DFT results

Zr2TiS3Se3 in R3, -0.5% [11-20] uniaxial strain by rev-vdW-DF2 → atomic volume 22.6 Å³/atom
dolomite (CaMgC2O6), +1.6% [11-20] uniaxial strain by PBEsol → atomic volume 10.7 Å³/atom [experimental value: unstrained CaMgC2O6 (R-3): volume = 10.67 Å³/atom (297 K, diffraction)]
Cr3Pd in Pm-3n by r²SCAN → atomic volume 12.3 Å³/atom
LiLa2NbO6 in P2_1/c by SevenNet-0 (machine-learned potential) → atomic volume 13.3 Å³/atom
Cu5Au5Sn2 in P2, external pressure of 10 GPa by PBEsol → atomic volume 14.6 Å³/atom
Y4In2O in P2_1/m, under biaxial strain of +1% in the (001) plane by r²SCAN → atomic volume 26.8 Å³/atom
Bi2InS4I in C2/m, under biaxial strain of -1.5% in the (001) plane by r²SCAN → atomic volume 27.2 Å³/atom
C2H3AgClN in P2_1/m, external pressure of 4.5 GPa by r2SCAN+D3(BJ) → atomic volume 11.0 Å³/atom
PbZrO3 in R-3, +1.5% [0001] uniaxial strain by HSE06 (remark: doubtful: it relaxed to a cell whose proportions differ from the given one's by over 8%) → atomic volume 19.3 Å³/atom [experimental value: unstrained PbZrO3 (Pbam): volume = 14.25 Å³/atom (300 K, diffraction)]
KTaO2 in P6_3/mmc by r2SCAN0 → atomic volume 12.4 Å³/atom
ScNbCo4 in F-43m by TM → atomic volume 12.6 Å³/atom
AuSbTe in C2/c by HISS → atomic volume 28.5 Å³/atom
TiVNbN3 in P3m1 by LDA → atomic volume 9.2 Å³/atom
CoNi7Si2Ge2 in Pm by r²SCAN → atomic volume 11.1 Å³/atom
MgZr4N5 in Immm, under biaxial strain of +1.5% in the (001) plane by r²SCAN → atomic volume 12.0 Å³/atom
CsCl-type IrAl, -0.75% [001] uniaxial strain by r²SCAN → atomic volume 13.4 Å³/atom
Fe2Co7Ni3 in Cm by r²SCAN → atomic volume 10.9 Å³/atom
Sr3MoO6 in C2/m, external pressure of 5 GPa by CHGNet 0.3.0 (machine-learned potential) → atomic volume 14.6 Å³/atom
Ti2PtAl3 in P6_3/mmc, under biaxial strain of +2% in the (0001) plane by MS-B86bl (remark: doubtful) → atomic volume 16.3 Å³/atom
HfTa2WO10 in P4, at 10 GPa by PET-OMAD-S+D3(BJ) (machine-learned potential) → atomic volume 11.6 Å³/atom
CrAl2Mo2C5 in R3m by PBEsol → atomic volume 9.5 Å³/atom
YMn2C2 in I4/mmm, spins alternating (100) planes by PBEsol → atomic volume 11.4 Å³/atom
Cu2ZnHfS4 in I-4 by r2SCANh → atomic volume 19.8 Å³/atom
ikunolite (Bi4S3) in R-3m by PBEsol → atomic volume 27.4 Å³/atom [experimental value: volume = 27.83 Å³/atom (diffraction)]
RbHfBr3 in P6_3/mmc by r²SCAN → atomic volume 31.4 Å³/atom
Na3VTe4 in R3m, at 6 GPa by BEEF-vdW → atomic volume 25.8 Å³/atom
Ga6InP6Sb in R3m by PET-OMat-S (machine-learned potential) → atomic volume 22.8 Å³/atom
C8H6N2O2Te4 in P-1, under biaxial strain of -2% in the (010) plane by HSE06+D3(BJ) → atomic volume 13.5 Å³/atom
GeBr4 in I-42m, external pressure of 6 GPa by LDA → atomic volume 24.3 Å³/atom [experimental value: GeBr4 (P21/c) at ambient pressure: volume = 34.68 Å³/atom (93 K, diffraction)]
Ge13SiC2 in Cm by PBEsol → atomic volume 19.4 Å³/atom
V6MnCo in Cmmm, at 2.5 GPa by r2SCAN+rVV10 → atomic volume 12.0 Å³/atom
Hf6CrOsRu4 in Immm by r²SCAN (remark: doubtful) → atomic volume 16.9 Å³/atom